Formula & Space group & System & Method & Remark & Work function [eV] & experimental value \\
\hline
VBr3 & - & sheet & r2SCAN meta-GGA & doubtful & 6.08 & - \\
tetragonal SnCuO$_2$ & P4mm, #99 & freestanding sheet, layer count 4 & PBE+D3 & doubtful & 4.77 & - \\
monoclinic NiCu$_3$(010) surface & C2/m, #12 & 3.8 Å thick layer & DFT (PBEsol) & - & 4.59 & - \\
rhombohedral SiC(11-20) surface & R-3m, #166 & 6.2 Å thick layer & DFT (PBE) & - & 4.98 & SiC (phase not stated): work function = 3.5 eV (thermionic emission) \\
rhombohedral GeSe & - & freestanding sheet, layer count 3 & rev-vdW-DF2 & doubtful & 5.30 & GeSe (Pnma): work function = 5.27 eV (photoemission) \\
hcp Tc(0001) surface & P6$_3$/mmc, #194 & 8.8 Å thick layer & revPBE & - & 4.64 & Tc (P63/mmc): work function = 4.88 eV (polycrystal) \\
hexagonal TaNbN$_2$(11-20) surface & P-6m2, #187 & 5.9 Å thick layer & DFT (PBEsol) & - & 3.98 & - \\
orthorhombic Fe$_3$Co(010) surface & Cmmm, #65 & 6.0 Å thick layer & DFT-LDA & - & 5.19 & - \\
orthorhombic PdNiSi$_2$(010) surface & Pmn2$_1$, #31 & 10.7 Å thick layer & DFT (PBEsol) & - & 4.79 & - \\
monoclinic WHfSe$_4$ & Cm, #8 & freestanding sheet, layer count 2 & r²SCAN+D3(BJ) & - & 5.79 & - \\
B27 TiSi(100) surface & - & 9.7 Å thick layer & r2SCAN meta-GGA & - & 2.91 & - \\
rhombohedral B$_2$NP(11-20) surface & R3m, #160 & 4.3 Å thick layer & DFT-LDA & - & 5.71 & - \\